Task: estimate the GGA-PBEsol result for indium phosphide (under 2 GPa pressure).
Answer: lattice constant a 5.819 Å, density 4.914 g/cm³, mean distance to the nearest neighbour 2.520 Å, shortest distance from P to its first shell of neighbours 2.520 Å, longest distance from P to its first shell of neighbours 2.520 Å and change in volume -2.754 %
In experiments on InP (zincblende, F-43m) at ambient pressure, a = 5.869 Å (table headed low temperature) and the density is 4.783 g/cm³.

Task: estimate the GGA-PBEsol result for Ca2PI (R-3m, #166) (under 8 GPa pressure).
Answer: lattice constant a 4.056 Å, lattice constant c 20.55 Å, density 4.050 g/cm³, mean distance to the nearest neighbour 2.815 Å, shortest distance from I to its first shell of neighbours 3.113 Å and longest distance from I to its first shell of neighbours 3.113 Å
In the lab, Ca2PI (R-3m) at ambient pressure shows a = 4.31 Å.

Task: estimate the GGA-PBEsol result for AlBAs2 (R3m, #160).
Answer: lattice constant a 3.677 Å, lattice constant c 18.62 Å, density 4.287 g/cm³, mean distance to the nearest neighbour 2.179 Å, shortest distance from B to its first shell of neighbours 2.071 Å and longest distance from B to its first shell of neighbours 2.219 Å

Q: What does GGA-PBEsol give for zinc-blende GaAs (F-43m)?
A: The lattice constant a is 5.690 Å, the density is 5.215 g/cm³, the mean distance to the nearest neighbour is 2.464 Å and the mean distance from Ga to its 4 nearest neighbours is 2.464 Å.
In experiments on it, a = 5.653 Å (cubic zinc blende, XRD peak at bulk reference position) and the density is 5.32 g/cm³ (zincblende, 300 K).

Task: estimate the GGA-PBEsol result for ordered Hf0.25Zr0.25Ti0.5N (Cmmm, #65).
Answer: lattice constant a 6.220 Å, lattice constant b 8.768 Å, lattice constant c 3.106 Å, density 8.264 g/cm³ and mean distance to the nearest neighbour 2.185 Å

Q: What does GGA-PBEsol give for wurtzite cadmium sulfide (P63mc, #186) (under 2 GPa pressure)?
A: The lattice constant a is 4.088 Å, the lattice constant c is 6.655 Å, the density is 4.981 g/cm³, the mean distance to the nearest neighbour is 2.500 Å, the shortest distance from S to its first shell of neighbours is 2.500 Å and the longest distance from S to its first shell of neighbours is 2.505 Å.
Experiment gives CdS (hexagonal, P63mc) at ambient pressure a density of 4.82 g/cm³ (298 K). Experiment gives CdS (wurtzite, P63mc) at ambient pressure a = 4.14, c = 6.72 Å (298 K).

Q: What does GGA-PBEsol give for D022 TaAl3 (I4/mmm)?
A: The lattice constant a is 3.831 Å, the lattice constant c is 8.502 Å, the density is 6.971 g/cm³, the mean distance to the nearest neighbour is 2.709 Å and the mean distance from Ta to its 12 nearest neighbours is 2.810 Å.
Experiment gives it a = 3.842, c = 8.553 Å (diffraction) and a density of 6.74 g/cm³ (tetragonal, theoretical density).

Task: estimate the GGA-PBEsol result for zinc-blende BP (F-43m) (at 5 GPa).
Answer: lattice constant a 4.479 Å, density 3.089 g/cm³, mean distance to the nearest neighbour 1.939 Å, shortest distance from B to its first shell of neighbours 1.939 Å, longest distance from B to its first shell of neighbours 1.939 Å and change in volume -2.765 %
Measurements on BP (F-43m) at ambient pressure find a density of 2.9 g/cm³. Measurements on BP (zincblende, F-43m) at ambient pressure find a = 4.538 Å (298 K).